First-principles data

| crystal | symmetry | theory | remark | formation energy [eV/atom] | measured |
|---|---|---|---|---|---|
| Mg$_{4}$Mn$_{3}$S$_{6}$Se | No. 160 | SevenNet-0 (machine-learned potential) | - | -1.0 | - |
| hafnium tin platinum telluride HfSn$_{2}$PtTe$_{8}$ | No. 10 | LDA | doubtful: it includes the strain energy of another functional's geometry | -0.3 | - |
| In2ZrTiF10 | C2/m | r2SCAN | doubtful: it includes the strain energy of another functional's geometry | -3.2 | - |
| GePt$_{2}$S$_{4}$Se$_{2}$ | No. 156 | rev-vdW-DF2 | - | -0.4 | - |
| tin hafnium oxide Sn$_{2}$HfO$_{4}$ | No. 135 | r2SCAN | - | -2.4 | - |
| Ba-Ni-Ga compound BaNi$_{2}$Ga$_{5}$ | No. 71 | r2SCAN | - | -0.5 | - |
| Nb5Sn3C | P63/mcm | r2SCAN | - | -0.3 | - |
| Pt-Ni-Au compound PtNi$_{6}$Au | No. 123 | r2SCAN | doubtful: it includes the strain energy of another functional's geometry | 0.0 | - |
| rubidium technetium fluoride Rb$_{2}$TcF$_{6}$ | No. 164 | r2SCAN | - | -2.7 | - |
| C$_{2}$Hf$_{3}$NbSi$_{2}$ | No. 156 | optB86b-vdW | doubtful: it includes the strain energy of another functional's geometry | -0.8 | - |
| CuCN2 | R-3m | PBEsol | - | 0.4 | - |
| Fe-Pt-Ni compound Fe$_{8}$PtNi | No. 156 | r2SCAN | - | 0.1 | - |
| Cu7Ag | Fm-3m | HSE06 | - | 0.0 | - |
| CaAg2 | P6/mmm | PET-OMat-S (machine-learned potential) | - | -0.3 | CaAg2 (Imma): formation enthalpy = -72 kJ/mol (by solution calorimetry) |
| CCo$_{2}$LaSi$_{2}$Y | No. 8 | HSE06 | - | -0.5 | - |
| H8Zn3P2O12 | P21/c | PBEsol | - | -1.6 | H8Zn3P2O12 (hopeite, Pnma): formation enthalpy = -4093.5 kJ/mol, or -1.6971 eV/atom (298 K) |